Al2N3Y (Immm, orthorhombic) by PET-OMAD-S (machine-learned potential) → volume per atom 11 Å³ per atom
Cl2LuO2Sc (P4mm, tetragonal) by DFT (LDA) (remark: doubtful: it includes the strain energy of another functional's geometry) → ΔEf -3.2 eV/atom
SrSc2TiO6 (R3) by LAK (remark: doubtful) → orientationally averaged effective hole mass (harmonic average) 2.463 m_e
ReTaTe4 (P-6m2, hexagonal) by DFT (LDA) (remark: doubtful: it includes the strain energy of another functional's geometry) → ΔEf -0.1 eV/atom
S7SeTa3V (P3m1, trigonal), on the lattice of Ta3NbS7Se by PBE+D3(BJ) → density of states N(E) averaged over approximately EF ± 0.4 eV 0.628 states/eV per atom, spin polarisation of the electronic states near the Fermi level -8.72 %, largest atomic spin magnetic moment 0.677 μ_B
CoFe2Ni (Pmm2), on the lattice of CoPd2Ni by DFT (r2SCAN) → net magnetization 2.1 Bohr magnetons per atom
Te3MoO12 (Pmm2) by DFT-PBEsol → density of states N(E) averaged over approximately EF ± 0.4 eV 0.150 states/eV per atom
HfN6Zr5 (P-6m2, hexagonal), -2.4% biaxial strain in the (11-20) plane by DFT-PBE → density of states N(E) averaged over approximately EF ± 0.4 eV 0.244 states/eV per atom, strain energy 25.40 meV/atom, average in-plane stress (tensile positive) -14.27 GPa
Cu3Ir (Cmmm, orthorhombic) by DFT-PBEsol → ΔEf 0.1 eV/atom
rutile GeO2 (P42/mnm, tetragonal) by LAK → volume per atom 10 Å³ per atom; vs experiment: volume = 9.21 Å³/atom (diffraction)
HfTe2, two-dimensional structure, +2% biaxial strain in its plane by DFT-PBE → ⟨dNN⟩ 2.916 Å, thickness d from the bottommost to the topmost atom 3.464 Å, shortest Hf–neighbor distance in the first coordination shell 2.916 Å, maximum distance from Hf to its first-shell neighbors 2.916 Å
Fe6GaSi (P4/mmm), at 10 GPa by MACE-MPA-0 (machine-learned potential) → volume per atom 11 Å³ per atom